DFT results

formula & space group & case & method & remark & result & experiment \\
\hline
tetragonal In₂GeTe(110) surface & I4̄2d & - & r²SCAN+rVV10 & - & surface energy 0.6 J/m2 & - \\
rock-salt ThC & Fm-3m & - & derived from the RPA on the volume (on r²SCAN's orbitals) & - & mass of Th per volume by the RPA 9.97 g/cm³ & - \\
monoclinic PdSeO₃ & P2₁/m & - & vdW-DF3-opt2 & - & volume 15 Å³/atom & volume 15.14 Å³/atom (193 K, diffraction) \\
Na13Pb2 & P-1 & (104) surface & DFT (r2SCAN) & - & surface energy 0.3 J/m2 & - \\
cubic Sr₂MgMoO₆ & Fm3̄m & no spin & DFT (r2SCAN) & - & shear modulus 91.8 GPa; Young's modulus 228 GPa & - \\
tetragonal CrNi₄ & I4/m & compare: elements & DFT (LDA) & - & volume in LDA 10.09 Å³ per atom; formation energy in LDA -0.046 eV per atom; largest moment on an atom in LDA 0.00 μB & - \\
MgSe2O5 & Pbcn & (001) surface & DFT (r2SCAN) & - & ionization energy 6.2 eV & - \\
MgBe2P2 & P-3m1 & - & DFT (r2SCAN) & - & net moment 0.0 μB/atom & - \\
orthorhombic Pr₄Mg₅Ge₆ & Cmc2₁ & - & DFT (r2SCAN) & 4f levels left out & calculated band gap 0.0 eV & - \\
tetragonal Ag₂MgGeO₄ & I4̄ & - & DFT (r2SCAN) & - & density 5.70 g/cm³; energy above competing phases 42 meV/atom; cohesive energy 4.32 eV/atom & - \\
Fe6CoGe & R3m & - & DFT (r2SCAN) & - & energy of formation -0.1 eV/atom & - \\
tetragonal La₂Co₃RuGe₄ & P4̄m2 & - & DFT (r2SCAN) & - & bulk modulus 113 GPa & - \\
cubic Ba₃AsN & Pm3̄m & - & DFT (r2SCAN) & - & volume 32 Å³/atom & - \\
vuagnatite (CaAlSiO₄(OH)) & - & - & DFT (r2SCAN) & - & volume 9 Å³/atom & volume 9.51 Å³/atom (diffraction) \\
BiTi8O7 & Cmmm & - & DFT (r2SCAN) & - & energy of formation -2.5 eV/atom & - \\
tetragonal BaLaF₅ & P4/nmm & - & hybrid DFT (HSE06) & - & calculated band gap 8.6 eV & - \\